1. SbNiF$_6$ [No. 148], at 6 GPa: TM DOS near E$_F$ (about ±0.2 eV) 0.279 states/eV per atom, spin polarization near E$_F$ -72.15 %, largest atomic spin magnetic moment 1.606 μB
2. Sr$_2$SnO$_4$ [No. 14]: HSE calculated band gap E$_g$ 4.09 eV; vs measured: Sr2SnO4 (Cmce): optical gap = 4.6 eV (roughly, at an unstated temperature, by optical absorption)
3. Sr$_2$ZrTiO$_6$ [No. 12]: optB88-vdW calculated band gap E$_g$ 2.63 eV
4. Hf$_3$TiBi$_2$As$_2$ [No. 187]: r²SCAN calculated band gap E$_g$ 0.00 eV